DFT results

Within DFT (r2SCAN), a neutral Cu vacancy in K2CuP [Cmcm] (32-atom cell) is found to have a net magnetic moment of the simulation cell (spin only) of 1 μB and a maximum atom-resolved spin moment of 0.173 μB.

Experiment gives undoped PtS2 (P-3m1) a band gap of 0.7 eV (powder, quoted from Hulliger). Pb_Pt in 1T-PtS2 [P-3m1, #164] (substitution level 1/9) was studied in RS-DDH, where its computed widest DOS gap near the Fermi level EF equals 1.161 eV and its computed HOMO-LUMO energy gap ΔEHL equals 1.161 eV.

tetragonal Hf2AgZn2 [P4/mbm, #127] was studied in optB88-vdW (remark: doubtful: it includes the strain energy of another functional's geometry), where its E_f equals -0.13 eV per atom.

The (11-20) surface of ZrPd2O6 [P-31m] (10.2 Å film) was studied in hybrid DFT (HSE06), where its E_vac − E_VBM equals 7.70 eV.

Within MS0, Lu_Zr in cubic ZrV2O7 [Pa-3, #205] (substitution level 1/4) is found to have a net magnetic moment of the simulation cell (spin only) of 0.999 μB and a maximum atom-resolved spin moment of 0.063 μB.

Within rVV10, hexagonal AsSeCl [P63mc, #186] (remark: without LO-TO splitting) is found to have a highest optical phonon frequency at Γ of 273 cm⁻¹.

a cubic CaYPt2(1 1 0) slab [Fm-3m, #225] (4.9-Å-thick slab) was studied in DFT (r2SCAN), where its computed energy band gap equals 0.00 eV.

tetragonal ordered Hf0.5Zr0.5IrSb [P-42m, #111] was studied in hybrid DFT (HSE06), where its E_f equals -0.87 eV per atom.